Calculated properties

We ran HSE06 hybrid DFT on silicon substituting for aluminum in tetragonal NaMg$_2$AlS$_4$ [I$\bar{4}$2m, No. 121] (1 in every 8 substituted) and found that its calculated maximum bandgap in the neighbourhood of the Fermi energy is 3.631 eV, its calculated gap between the highest occupied and lowest unoccupied levels is 0.556 eV, its net spin magnetisation per cell is 1 Bohr magnetons and its largest on-site spin moment is 0.233 Bohr magnetons.
We ran HSE06 hybrid DFT on rhombohedral As$_2$Te$_3$ and found that its calculated maximum bandgap in the neighbourhood of the Fermi energy is 0.492 eV and its calculated gap between the highest occupied and lowest unoccupied levels is 0.492 eV. Experiment gives As2Te3 (C2/m) a band gap of 1.0 eV (298 K).
We ran r2SCAN+D4 on orthorhombic BeHg$_3$Te$_4$ [Amm2, No. 38] and found that its calculated maximum bandgap in the neighbourhood of the Fermi energy is 0.230 eV and its calculated gap between the highest occupied and lowest unoccupied levels is 0.230 eV.
We ran HSE06+D3(BJ) on As substituting for S (site 4 of 4) in Hf2SnS4Se2 [P3m1] (1 in 16) (remark: doubtful: a missing or small moment may come from starting with too little spin, or none) and found that its calculated maximum bandgap in the neighbourhood of the Fermi energy is 0.729 eV, its calculated gap between the highest occupied and lowest unoccupied levels is 0.000 eV, its net spin magnetisation per cell is 0.000 Bohr magnetons and its largest on-site spin moment is 0.000 Bohr magnetons.
When cobalt substituting for silicon in ZnSiO$_3$ ilmenite (1 in every 14 substituted) is calculated with DFT (PBEsol) (remark: doubtful), the calculated maximum bandgap in the neighbourhood of the Fermi energy is 1.616 eV.
When barium substituting for cesium in orthorhombic Cs$_2$Li$_2$HfSe$_4$ [C222, No. 21] (1 in every 8 substituted) is calculated with DFT (PBEsol) (remark: doubtful: the moment doesn't fit the electron count, so bands are partly filled on this k-mesh), the calculated maximum bandgap in the neighbourhood of the Fermi energy is 2.178 eV and the calculated gap between the highest occupied and lowest unoccupied levels is 0.000 eV.
We ran revTPSS on I substituting for Te (site 1 of 2) in Mg2Cd2SeTe3 [Pmm2] (1 in 12) and found that its calculated maximum bandgap in the neighbourhood of the Fermi energy is 1.380 eV and its calculated gap between the highest occupied and lowest unoccupied levels is 0.000 eV.
When a neutral vacant arsenic site in orthorhombic B$_5$N$_3$PAs [Imm2, No. 44] (supercell of 50 atoms) is calculated with HSE06 hybrid DFT, the calculated maximum bandgap in the neighbourhood of the Fermi energy is 2.005 eV and the calculated gap between the highest occupied and lowest unoccupied levels is 0.000 eV.
When wurtzite CdTe [P6$_3$mc, No. 186] is calculated with HSE06 hybrid DFT, the calculated maximum bandgap in the neighbourhood of the Fermi energy is 1.582 eV and the calculated gap between the highest occupied and lowest unoccupied levels is 1.582 eV. Experiment gives CdTe (P63mc) a band gap of 1.47 eV (film, UV-Vis absorption).
When zirconium substituting for aluminum in C54 RuAl$_2$ (1 in every 16 substituted) is calculated with mTASK, the calculated maximum bandgap in the neighbourhood of the Fermi energy is 0.375 eV and the calculated gap between the highest occupied and lowest unoccupied levels is 0.000 eV. Measurements on undoped RuAl2 (Fddd) find a band gap of 0.3 eV (polycrystal, 95% dense, Arrhenius fit of resistivity above 500 K).
When arsenic substituting for tellurium (site 3 of 8) in monoclinic ordered Mg$_{0.125}$Cd$_{0.875}$Te [Cm, No. 8] (1 in every 24 substituted) is calculated with AK13, the calculated maximum bandgap in the neighbourhood of the Fermi energy is 1.771 eV and the calculated gap between the highest occupied and lowest unoccupied levels is 0.000 eV.
When hafnium substituting for titanium (site 2 of 2) in Th2S3-type Ti$_2$O$_3$ (x_Hf = 6.25%) is calculated with GW (G0W0 from r2SCAN) (remark: doubtful), the calculated maximum bandgap in the neighbourhood of the Fermi energy is 0.605 eV and the calculated gap between the highest occupied and lowest unoccupied levels is 0.605 eV. When undoped Ti2O3 (corundum, R-3c) is measured, the band gap is 0.2 eV (298 K).